Within r²SCAN, MgCd2Te2Se (P1) is found to have a volume per atom of 32 Å³ per atom. Within MACE-MPA-0 (machine-learned potential), CaSc4Ni5 (P4/mmm) is found to have a volume per atom of 17 Å³ per atom. TaRu2In (Fm-3m) was studied in r²SCAN, where its volume per atom equals 16 Å³ per atom. Within GGA-PBEsol, LaSbP2 (Cm) is found to have a volume per atom of 23 Å³ per atom. PbF3 (Fm-3m) was studied in HSE, where its volume per atom equals 23 Å³ per atom. Within HSE, Zn2Si2P3Sb (C2) is found to have a volume per atom of 21 Å³ per atom. Within GGA-PBEsol, Mg6Zn2Se5STe2 (Fmm2) is found to have a volume per atom of 26 Å³ per atom. Mn3NiP4 (Pm) was studied in GGA-PBEsol, where its volume per atom equals 11 Å³ per atom. Within MACE-MPA-0 (machine-learned potential), Mg2Cd3Te5 (Imm2) is found to have a volume per atom of 36 Å³ per atom. Within r²SCAN, NiAs-type SnCu is found to have a volume per atom of 19 Å³ per atom. As measured, it has a volume of 19.33 Å³/atom (diffraction). Sc3TiCo16Au4 (P-43m) was studied in SevenNet-0 (machine-learned potential), where its volume per atom equals 13 Å³ per atom. LiCu2AgCl4 (I-4) was studied in HSE, where its volume per atom equals 22 Å³ per atom. Within SOGGA, La4Te2SeS (P2/m) is found to have a volume per atom of 29 Å³ per atom. Within Stillinger-Weber (force field), CdHg3Te4 (Pmn21) is found to have a volume per atom of 34 Å³ per atom. Within r²SCAN, NbMoW4CN5 (Pm) is found to have a volume per atom of 10 Å³ per atom. Within SOGGA11, Ba3Sr3ZrO8 (C2/m) is found to have a volume per atom of 20 Å³ per atom.